Simulation summary

r2SCAN gives orthorhombic Ga2Al3P3As2 (Imm2) (P = 2 GPa) a volume of 20.9 A^3/atom. PET-OMat-S+D3(BJ) (machine-learned potential) predicts that tetragonal KLiSe (P4/nmm) (P = 3 GPa) has an orientation-averaged phonon thermal conductivity at 300 K of 6.894 W/mK, a κph(300 K) perpendicular to the c axis of 8.281 W/mK, a lattice thermal conductivity parallel to c (300 K) of 4.119 W/mK and an isotropic average of the lattice thermal conductivity tensor at 300 K in the absence of isotopic disorder of 7.502 W/mK. Experiment gives GaAl2N3 (alloy, P63mc) a band gap of 4.87 eV (film, optical transmittance and reflectance). vdW-DF3-opt2 gives tetragonal GaAl2N3 (I-4m2) (uniaxial [100] strain of +2.4%, laterally clamped) a calculated smallest direct gap of 2.953 eV. r2SCAN predicts that tetragonal Sc3ZnAlIn (I4/mmm) has a DOS near EF (about ±0.4 eV) of 0.569 states/eV per atom, a highest Γ-point phonon frequency of the simulation cell of 291.2 cm^-1 and an E_mix (ref. Sc3ZnAl2 and Sc3ZnIn2, both P4/mmm) of 14.00 meV atom⁻¹.